Computed values

cubic ZrO2 in Fm-3m by rVV10 → mean atomic volume 11.4 A^3/atom; vs observed: volume 11.34 Å³/atom (diffraction)
CaScSe2 in R-3m, rhombohedral by PBEsol → compression modulus 69 GPa
InCu in P63/mmc by LDA → DOS near EF (about ±0.2 eV) 0.426 states/eV per atom, mean Fermi velocity ⟨vF⟩ 10.57 10⁵ m/s
ZrV5O3 in P31m, trigonal by r²SCAN → heat of formation -1.35 eV/atom
MgLaScIn in Imm2, orthorhombic by SG4 → mean atomic volume 25.7 A^3/atom
MnRuPdAl in F-43m, cubic, on the lattice of MnRuNiAl by PBEsol → DOS near EF (about ±0.2 eV) 0.534 states/eV per atom, mean Fermi velocity ⟨vF⟩ 1.817 10⁵ m/s, electron spin polarization in an energy window around EF 78.28 %, highest spin magnetic moment among all atomic sites 3.257 μ_B
Zn2LaCu in F-43m, cubic by rMGGAC → DOS near EF (about ±0.2 eV) 0.399 states/eV per atom, mean Fermi velocity ⟨vF⟩ 4.903 10⁵ m/s
HfAgIn in P63/mmc, hexagonal, on the lattice of HfPdIn by r²SCAN → basal-plane ρe-ph at 300 K 63.54 μΩ cm, phonon resistivity ρph parallel to c at T = 300 K 9.884 μΩ cm, electron-phonon coupling strength λ 0.481, electronic mean free path at T = 300 K 5.000 nm